{"compound": "InCuAuPt (100)", "space_group": "I-4m2", "system": "9.9 Å film", "method": "LDA", "computed bandgap energy [eV]": 0.00}
{"compound": "InAuTe2 (001)", "space_group": "I-42m", "system": "20.7 Å film", "method": "HSEsol", "computed bandgap energy [eV]": 1.89}
{"compound": "RbCO2", "space_group": "Pbam", "method": "HSE", "computed bandgap energy [eV]": 4.69}
{"compound": "LiKS", "system": "film with its surfaces parallel to the (100) planes, about 13 Å thick, with Rb for the outermost K", "method": "HSE", "computed bandgap energy [eV]": 3.20}
{"compound": "Y2O3", "space_group": "R-3c", "method": "MS1", "computed bandgap energy [eV]": 5.06, "expt.": "Y2O3 (Ia-3): band gap 5.6 eV (approximate value)"}
{"compound": "CrKS2 (10-10)", "space_group": "P-3m1", "system": "9.3 Å film", "method": "HSE", "computed bandgap energy [eV]": 1.76}
{"compound": "PdBaO3 (010)", "space_group": "C2/m", "system": "8.4 Å film", "method": "HSE", "computed bandgap energy [eV]": 2.65}
{"compound": "PtTe", "space_group": "P42/mmc", "method": "HSE", "computed bandgap energy [eV]": 0.00, "expt.": "PtTe (R-3m): band gap 0 eV (a metal, no gap)"}
{"compound": "CuRh4Zr5", "space_group": "P4/mmm", "method": "GGA-PBEsol", "computed bandgap energy [eV]": 0.00}
{"compound": "Cu2GeS2Se (010)", "space_group": "Imm2", "system": "11.2 Å film", "method": "HISS", "computed bandgap energy [eV]": 1.19}
{"compound": "ordered Cd0.5Hg0.5S", "space_group": "R-3m", "method": "HSE", "computed bandgap energy [eV]": 1.52}
{"compound": "Rh4MoZr5", "space_group": "P4/mmm", "method": "HSE12s", "computed bandgap energy [eV]": 0.00}